When intermetallic Ag12Sn2BiPb [I4/mmm] is calculated with MACE-MPA-0 (machine-learned potential), the bulk modulus is 62 GPa.

When intermetallic Pd6Pt [C2/m] is calculated with GGA-PBEsol, the volume is 14.6 Å³/atom.

When intermetallic WMoCo [Imm2] is calculated with HSE06 hybrid DFT, the energy of formation is 0.64 eV/atom.

When face-centered cubic Xe is calculated with r2SCAN+D3(BJ), the lattice constant a is 6.259 Å, the density is 3.557 g/cm³ and the mean distance to the nearest neighbour is 4.426 Å. In the lab, it shows a = 6.24 Å (fcc) and a density of 3.78 g/cm³ (fcc).

We ran GGA-PBEsol on intermetallic Hf6TiMnPd4 [I4mm] (remark: not the ground state) and found that its lattice constant a is 4.565 Å, its lattice constant c is 20.44 Å, its density is 12.47 g/cm³, its mean distance to the nearest neighbour is 2.773 Å, its shortest distance from Ti to its first shell of neighbours is 2.658 Å and its longest distance from Ti to its first shell of neighbours is 3.384 Å.

We ran DD-RSH-CAM on Li5NBr2 [Immm] (+1.5% (001) biaxial strain) and found that its theoretical band gap is 4.34 eV.

When AsS2 [C2/m] is calculated with DSH, the theoretical band gap is 1.60 eV.

When intermetallic Ba2Cu6In [P-3m1] is calculated with PET-OMat-S (machine-learned potential), the energy of formation is 0.05 eV/atom.

We ran GGA-PBEsol on intermetallic PtHg4Cu3 [Pmmm] and found that its lowest optical phonon at the zone centre (negative if imaginary) is 12.34 cm⁻¹.

We ran MACE-MPA-0 (machine-learned potential) on intermetallic Co5Pt2PdNi2 [P4/mmm] (remark: without LO-TO splitting) and found that its top optical phonon is 229 cm-1.

We ran GGA-PBEsol on L12 PdCu3 [Pm-3m] (-1% uniaxial strain along [111]) and found that its volume is 12.2 Å³/atom. Measurements on unstrained PdCu3 (Pm-3m) find a volume of 12.56 Å³/atom (diffraction).

When Mg2PtO4 (magnesium platinum oxide) [Cmmm] is calculated with GGA-PBEsol, the energy of formation is -1.90 eV/atom.

We ran AK13 on Zn3STe2 [P3m1] and found that its mean electron mass is 0.28 m_e.

We ran vdW-DF2 on Y3O [R-3c] and found that its density of states within about 0.2 eV of the Fermi level is 1.063 states/eV per atom.

When Sr3V2O8 (strontium vanadium oxide) [R-3m] (+1.5% (0001) biaxial strain) is calculated with r2SCAN-L, the mean electron mass is 2.21 m_e.

We ran r2SCAN meta-GGA on Cs2Rh2NiS4 (cesium rhodium nickel sulfide) [Cmme] (-1.6% (001) biaxial strain) and found that its theoretical smallest direct gap is 0.381 eV.